Computed values

crystal  space group  system  functional  remark  V/N [Å³/atom]  experiment
NaLiBeGeSe$_4$  I$\bar{4}$  +1% uniaxial strain along [001]  DFT-PBEsol  -  22.8  -
MnPtGe  P63/mmc  -  DFT-r2SCAN  -  15.6  -
C$_8$H$_{20}$AsLiO$_4$  C2/c  at 6 GPa  r2SCAN+D3(BJ)  -  6.9  -
HfSn$_2$S$_6$  P$\bar{3}$1m  -  r2SCAN+rVV10  -  23.1  -
NaIF  I4/mmm  -  DFT-r2SCAN  -  24.0  -
Mg2ZnO3  P21/m  -  rev-vdW-DF2  doubtful: it relaxed to a cell whose proportions differ from the given one's by over 8%  11.3  -
TeSe$_3$O  P1  -  DFT-PBEsol  -  23.9  -
Ge$_2$Si$_7$C  Imm2  -  vdW-DF2  -  19.9  -
BaIrCu$_2$  R$\bar{3}$m  -  DFT-r2SCAN  -  21.6  -
C$_{12}$H$_{10}$N$_2$Te$_2$  P1  -  rVV10  doubtful: the cell isn't fully relaxed  11.6  -
Ta$_2$Pd  I4/mcm  -  SOGGA  -  16.9  -
NbCo$_6$Mo  P4/mmm  -  DFT-r2SCAN  doubtful  11.8  -
Ni$_2$AuAl$_5$  P2  -  DFT-PBEsol  -  13.9  -
In$_3$Ga$_4$AlP$_8$  Pm  -  PET-OMAD-S (machine-learned potential)  -  22.1  -
Hf$_3$GaC  Cmcm  -  PET-OMat-S (machine-learned potential)  -  17.1  -
TaW$_3$S$_4$Se$_4$  Imm2  -  r2SCAN+D3(BJ)  -  19.6  -
Mo  Im$\bar{3}$m  -1.2% uniaxial strain along [001]  SG4  -  15.3  unstrained Mo (Im-3m): volume = 15.58 Å³/atom (diffraction)
Mg2CdZn2Se5  I-4m2  +1.2% uniaxial strain along [100]  DFT-PBEsol  -  25.1  -
Nb$_3$WCo$_2$Si$_4$  C2  -  N12  -  13.8  -
MnCoB$_2$  Pmc2$_1$  -  PET-OMat-S (machine-learned potential)  -  8.0  -
PtAgCuAl  Pmmm  -  EAM (force field)  doubtful: it relaxed to a cell whose proportions differ from the given one's by over 8%  14.6  -
Mo2C  Pbcn  +0.5% biaxial strain in the (100) plane  DFT-PBEsol  -  12.3  -
Cd3ZnS4  C2/m  -  PET-OMAD-S (machine-learned potential)  -  18.7  -
BaSrZrTiO$_6$  F$\bar{4}$3m  -  rev-vdW-DF2  -  13.6  -
Pb$_6$S$_2$SeTe$_3$  C2/m  +1.5% biaxial strain in the (001) plane  LAK  -  33.9  -
Nb  Fm$\bar{3}$m  -  DFT-PBEsol  -  18.1  Nb (Im-3m): volume = 17.98 Å³/atom (diffraction)
ScAsO3  R3m  -  PBEsol0+SOC  -  14.1  -
Ta$_2$CoIrGe$_2$  Pmc2$_1$  +1.2% biaxial strain in the (100) plane  DFT-r2SCAN  -  14.8  -
InAl$_2$C  P6$_3$/mmc  at 2 GPa  optB88-vdW  -  15.1  -
Ta3VCo2  Fmm2  -  DFT-HSE06  -  14.5  -
HfSnS4  P-4m2  -  DFT-r2SCAN  -  23.3  -
TaTiMn$_4$B$_2$  Amm2  +0.8% uniaxial strain along [100]  DFT-PBEsol  -  10.6  -